Formula; Symmetry; System; Theory; Remark; Result; expt.
orthorhombic BeBrCl; Pbam; -2% uniaxial strain along [001]; DFT (LDA); -; hole mass (harmonic mean over directions) 2.337 m_e; -
rhombohedral CrNaSe2; R-3m; +1% biaxial strain in the (0001) plane; PW91; -; "largest spin moment on one atom 3.308 μB; energy relative to the unstrained cell 1.456 meV/atom; mean in-plane stress, positive in tension 1.071 GPa"; unstrained CrNaSe2 (R-3m): ordered moment = 2.3 μB (for Cr, neutron diffraction)
tetragonal TiPbO3; -; -; DFT-PBEsol; -; volume 12.7 Å³/atom; volume = 12.66 Å³/atom (90 K, diffraction)
monoclinic ZrHfCN; P2/m; P2/m order with 25% unlike pairs; DFT-PBEsol; -; density of states within about 0.4 eV of the Fermi level 0.240 states/eV per atom; -
trigonal ReWS2Se2; P3m1; -; WC; -; magnetic moment 0.03 μB/atom; -
rhombohedral WZr2SiO8; R3m; +1.5% uniaxial strain along [0001]; DFT-r2SCAN; doubtful: the average over energy may be far from the value at the Fermi level itself, and can even change the other way; density of states within about 0.4 eV of the Fermi level 0.338 states/eV per atom; -
trigonal GaIn3Se2S2; P3m1; -; DFT (LDA); -; hole mass (harmonic mean over directions) 0.141 m_e; -
rhombohedral SnZn2GeO6; R3; -3% biaxial strain in the (10-10) plane; DFT-PBE; -; "energy relative to the unstrained cell 19.88 meV/atom; mean in-plane stress, positive in tension -9.890 GPa"; -
PbSi2C3; P3m1; -; DFT-PBEsol; -; volume 12.7 Å³/atom; -
beta-Si3N4; -; -; PET-OMat-S (machine-learned potential); -; volume 10.6 Å³/atom; volume = 10.39 Å³/atom (150 K, diffraction)
monoclinic W2Ta3C5; C2/m; -1.5% biaxial strain in the (001) plane; DFT-PBEsol; -; "density of states within about 0.2 eV of the Fermi level 0.366 states/eV per atom; energy relative to the unstrained cell 11.73 meV/atom; mean in-plane stress, positive in tension -11.37 GPa"; -
tetragonal SnCu2O4; I-42m; -; DFT-r2SCAN; -; "density 5.966 g/cm³; mean distance to the nearest neighbour 1.948 Å; lattice constant a 5.350 Å; lattice constant c 6.025 Å; mean distance from the Sn site to its 4 nearest neighbours 1.990 Å"; -
LuScO2Br2; P4mm; -3.6% biaxial strain in the (001) plane; SevenNet-l3i5+D3(BJ) (machine-learned potential); -; volume 17.9 Å³/atom; -
HfTiC2; P4/mmm; -; optB88-vdW; -; "density of states within about 0.2 eV of the Fermi level 0.143 states/eV per atom; shear modulus (Hill average) 179.8 GPa; Young's modulus (Hill average) 431.2 GPa; elastic constant C11 475.5 GPa; elastic constant C12 135.7 GPa; elastic constant C13 104.9 GPa"; -
rhombohedral ZnCd3SeTe3; R3m; at 0.5 GPa; DFT-PBEsol; -; electron effective mass 0.06 m_e; -
monoclinic TiZr2HfO8; Pm; -1% uniaxial strain along [001]; DFT-PBEsol; -; "hole mass (harmonic mean over directions) 2.529 m_e; energy relative to the unstrained cell 0.277 meV/atom; uniaxial stress, positive in tension -0.389 GPa"; -
trigonal Hg6S2Se3Te; P3m1; -; DFT-PBEsol; doubtful: it includes the strain energy of another functional's geometry; formation energy -0.15 eV/atom; -
cubic ordered Ge0.5Si0.5; Fm-3m; -; DFT-r2SCAN; -; calculated band gap 0.00 eV; Ge0.5Si0.5 (alloy, amorphous): optical gap = 1.43 eV (film, hydrogenated a-Si,Ge:H, about 50 at.% Ge, magnetron sputtered, Tauc plot)
orthorhombic BiBaO2Cl; Cmcm; -; PBE0@PBE; -; calculated smallest direct gap 5.256 eV; band gap = 3.71 eV (powder, UV-vis diffuse reflectance)
tetragonal TiZrPb2O6; P4mm; -; DFT-PBEsol; -; calculated band gap 1.66 eV; -
rhombohedral Ni4Ti3; R-3; +2.25% shear strain between [11-20] and [1-100]; DFT-PBEsol; -; "density of states within about 0.4 eV of the Fermi level 0.895 states/eV per atom; energy relative to the unstrained cell 0.844 meV/atom; shear stress 0.919 GPa"; -
tetragonal CaAg2SiO4; I-42m; -; BLYP; doubtful: it includes the strain energy of another functional's geometry; formation energy -1.85 eV/atom; -
cubic Ca2KRbF6; Fm-3m; -; rSCAN; -; calculated smallest direct gap 7.156 eV; -
KCaCO3F; P-6m2; -1.2% biaxial strain in the (0001) plane; DFT-PBEsol; -; volume 13.9 Å³/atom; unstrained KCaCO3F (P-6m2): volume = 14.32 Å³/atom (293 K, diffraction)